{"formula": "HfZr2CN2", "sg": "Immm", "xc": "DFT (PBE)", "enthalpy of formation [eV/atom]": -1.54}
{"formula": "weberite-type Na₂NiAlF₇", "xc": "PBE+U", "enthalpy of formation [eV/atom]": -3.19}
{"formula": "Cr2B", "sg": "I4/mcm", "xc": "revTPSS", "remark": "doubtful: it includes the strain energy of another functional's geometry", "enthalpy of formation [eV/atom]": -0.40}
{"formula": "O8 P1 Ta1 Y2", "sg": "Cm, no. 8", "xc": "MACE-MPA-0 (machine-learned potential)", "enthalpy of formation [eV/atom]": -3.01}
{"formula": "Bi1 O6 Sr2 Ta1", "sg": "P2₁/c, no. 14", "xc": "MACE-MPA-0+D3(BJ) (machine-learned potential)", "enthalpy of formation [eV/atom]": -2.69}
{"formula": "Mo3 S8 W1", "sg": "Pmm2, no. 25", "xc": "PET-MAD-S 1.6+D3(BJ) (machine-learned potential)", "enthalpy of formation [eV/atom]": -1.06}
{"formula": "Cd1 Se2 Sn1", "sg": "P4mm, no. 99", "xc": "rev-vdW-DF2", "enthalpy of formation [eV/atom]": -0.25}
{"formula": "Hf2 Nb1 O8 Zr1", "sg": "P4̄m2, no. 115", "xc": "DFT-LDA", "remark": "doubtful: it includes the strain energy of another functional's geometry", "enthalpy of formation [eV/atom]": -3.59}
{"formula": "Cl3 K5 S1", "sg": "P6̄2m, no. 189", "xc": "DFT-LDA", "enthalpy of formation [eV/atom]": -1.58}
{"formula": "Ni3 Pb2 Pt1 Si2", "sg": "Pm, no. 6", "xc": "r2SCAN meta-GGA", "remark": "doubtful: it includes the strain energy of another functional's geometry", "enthalpy of formation [eV/atom]": -0.23}
{"formula": "Ba1 Hf1 O2", "sg": "R3m, no. 160", "xc": "DFT (PBE)", "remark": "doubtful: it includes the strain energy of another functional's geometry", "enthalpy of formation [eV/atom]": -2.32}
{"formula": "Al1 In7 P8", "sg": "P4̄2m, no. 111", "xc": "r2SCAN meta-GGA", "remark": "doubtful", "enthalpy of formation [eV/atom]": -0.41}
{"formula": "MoFeCuIn", "sg": "P4mm", "xc": "DFT (PBEsol)", "enthalpy of formation [eV/atom]": 0.35}
{"formula": "C2 Co1 Ni1 O6", "sg": "R3̄, no. 148", "xc": "DFT (PBEsol)", "remark": "doubtful: it includes the strain energy of another functional's geometry", "enthalpy of formation [eV/atom]": -1.13}
{"formula": "Ga3 Hg1", "sg": "P6₃/mmc, no. 194", "xc": "rVV10", "remark": "doubtful: it includes the strain energy of another functional's geometry", "enthalpy of formation [eV/atom]": 0.11}
{"formula": "Ge1 O4 Zr1", "sg": "P4̄m2, no. 115", "xc": "r2SCAN meta-GGA", "remark": "doubtful: it includes the strain energy of another functional's geometry", "enthalpy of formation [eV/atom]": -2.49}
{"formula": "Cd4 Pb2 S3 Se3", "sg": "P3m1, no. 156", "xc": "revTPSS", "remark": "doubtful: it includes the strain energy of another functional's geometry", "enthalpy of formation [eV/atom]": -0.45}
{"formula": "Ge6 Se5 Sn2 Te3", "sg": "Pm, no. 6", "xc": "DFT-LDA", "remark": "doubtful: it includes the strain energy of another functional's geometry", "enthalpy of formation [eV/atom]": -0.14}
{"formula": "As1 Ca2 K2 Sb1", "sg": "P4mm, no. 99", "xc": "DFT (PBEsol)", "enthalpy of formation [eV/atom]": -0.88}
{"formula": "Ta4NbN5", "sg": "P-6m2", "xc": "rSCAN", "enthalpy of formation [eV/atom]": -1.36}
{"formula": "arsenic triselenide", "sg": "P2₁/c, no. 14", "xc": "revPBE+D3(BJ)", "remark": "doubtful: it includes the strain energy of another functional's geometry", "enthalpy of formation [eV/atom]": -0.07, "experimental value": "formation enthalpy = -0.178 eV per atom (at 298 K, by fluorine combustion calorimetry)"}
{"formula": "Bi2 Ge1 Se2 Te2", "case": "free-standing 2D crystal", "xc": "DFT-LDA", "enthalpy of formation [eV/atom]": -0.18}
{"formula": "S2 Sn1 Zn1", "sg": "P4/mmm, no. 123", "xc": "DFT (PBEsol)", "enthalpy of formation [eV/atom]": -0.39}
{"formula": "FeCoB2", "sg": "P21/m", "xc": "WC", "enthalpy of formation [eV/atom]": -0.40}
{"formula": "Al1 Ga1 S1 Se1", "sg": "P3m1, no. 156", "xc": "PBE+D3(BJ)", "enthalpy of formation [eV/atom]": -0.70}
{"formula": "La1 Na1 O6 Zr2", "sg": "Pmm2, no. 25", "xc": "SevenNet-0 (machine-learned potential)", "enthalpy of formation [eV/atom]": -3.13}
{"formula": "Cd1 Mg1 S1 Se1", "sg": "P3m1, no. 156", "xc": "r2SCAN meta-GGA", "enthalpy of formation [eV/atom]": -1.15}
{"formula": "O8 Si1 Sn1 Ti2", "sg": "Cmm2, no. 35", "xc": "DFT (PBEsol)", "enthalpy of formation [eV/atom]": -2.61}
{"formula": "LuInSi2O7", "sg": "C2", "xc": "DFT (PBEsol)", "enthalpy of formation [eV/atom]": -2.79}
{"formula": "Ga4 Mg1 O8 Zn1", "sg": "F4̄3m, no. 216", "xc": "MACE-MPA-0 (machine-learned potential)", "enthalpy of formation [eV/atom]": -2.11}
{"formula": "HfTa", "sg": "P-3m1", "xc": "DFT (PBEsol)", "enthalpy of formation [eV/atom]": 0.25}
{"formula": "Cd2ZnI6", "sg": "P-3m1", "xc": "PBE+D3(BJ)", "enthalpy of formation [eV/atom]": -0.82}